DFT results

Zr3Sn3N8 (R3) / PET-OMat-S (machine-learned potential) / G_VRH: 32.55 GPa / isotropic Young's modulus in the Voigt–Reuss–Hill (VRH) scheme: 89.42 GPa / c11: 173.3 GPa / c12: 91.62 GPa / c13: 85.65 GPa / c33: 188.9 GPa
Ta3NbC4 (Pmmm) / PET-MAD-S 1.6 (machine-learned potential) / G_VRH: 135.5 GPa / isotropic Young's modulus in the Voigt–Reuss–Hill (VRH) scheme: 343.6 GPa
rutile HfO₂ (P4₂/mnm) / MACE-MPA-0 (machine-learned potential) / G_VRH: 103.4 GPa / isotropic Young's modulus in the Voigt–Reuss–Hill (VRH) scheme: 266.6 GPa / energy difference ΔE with respect to the Pca21 phase: -3.73 meV atom⁻¹ [experiment: HfO2 (P21/c): shear modulus 109.2 GPa (powder, sonic resonance at room temperature); HfO2 (monoclinic, P21/c): Young's modulus 240 GPa (298 K)]
trigonal S₅SeSn₆ (P-3m1) / MACE-MPA-0 (machine-learned potential) / G_VRH: 20.47 GPa / isotropic Young's modulus in the Voigt–Reuss–Hill (VRH) scheme: 54.68 GPa / c11: 81.39 GPa / c12: 37.09 GPa / c13: 47.80 GPa / c33: 71.67 GPa
orthorhombic Ge₂O₅Zn (Cmcm) / SevenNet-l3i5 (machine-learned potential) / G_VRH: 60.69 GPa / isotropic Young's modulus in the Voigt–Reuss–Hill (VRH) scheme: 162.3 GPa / polycrystalline Poisson's ratio ν (Hill average): 0.337 / polycrystalline P-wave velocity: 6.770 km s⁻¹ / aggregate shear-wave velocity VS: 3.356 km s⁻¹ / Debye temperature from elastic wave velocities: 501.3 K
CuAu-ordered GaInP₂ / PET-OMat-S (machine-learned potential) / G_VRH: 37.29 GPa / isotropic Young's modulus in the Voigt–Reuss–Hill (VRH) scheme: 94.38 GPa / c11: 123.4 GPa / c12: 27.47 GPa / c13: 49.61 GPa / c33: 103.7 GPa
monoclinic O₄ScTa (P2₁/c) / SevenNet-l3i5 (machine-learned potential) / G_VRH: 92.29 GPa / isotropic Young's modulus in the Voigt–Reuss–Hill (VRH) scheme: 239.2 GPa / polycrystalline Poisson's ratio ν (Hill average): 0.296 / polycrystalline P-wave velocity: 6.954 km s⁻¹ / aggregate shear-wave velocity VS: 3.744 km s⁻¹ / Debye temperature from elastic wave velocities: 540.8 K
hexagonal Cd₄MgO₅ (P6₃mc) / SevenNet-l3i5 (machine-learned potential) / G_VRH: 22.04 GPa / isotropic Young's modulus in the Voigt–Reuss–Hill (VRH) scheme: 61.53 GPa / c11: 126.2 GPa / c12: 82.45 GPa / c13: 82.98 GPa / c33: 142.2 GPa
rhombohedral BeHg₃Mg₃S₇ (R3m) / PET-OMat-S (machine-learned potential) / G_VRH: 15.43 GPa / isotropic Young's modulus in the Voigt–Reuss–Hill (VRH) scheme: 42.30 GPa / c11: 70.88 GPa / c12: 45.24 GPa / c13: 40.18 GPa / c33: 102.9 GPa
tetragonal Hf₂RuV (P4/mmm) / MACE-MPA-0 (machine-learned potential) / G_VRH: 64.42 GPa / isotropic Young's modulus in the Voigt–Reuss–Hill (VRH) scheme: 168.2 GPa / c11: 254.3 GPa / c12: 83.36 GPa / c13: 91.98 GPa / c33: 257.2 GPa
CaCdPF (P4/nmm) / DFT (PBE) / G_VRH: 22.26 GPa / isotropic Young's modulus in the Voigt–Reuss–Hill (VRH) scheme: 58.98 GPa / c11: 119.2 GPa / c12: 28.63 GPa / c13: 35.33 GPa
trigonal Al₄S₂SeTe (P3m1), on the lattice of Ga4TeSeS2 / rVV10 / G_VRH: 19.48 GPa / isotropic Young's modulus in the Voigt–Reuss–Hill (VRH) scheme: 49.15 GPa / c11: 86.22 GPa / c12: 24.76 GPa / c13: 15.33 GPa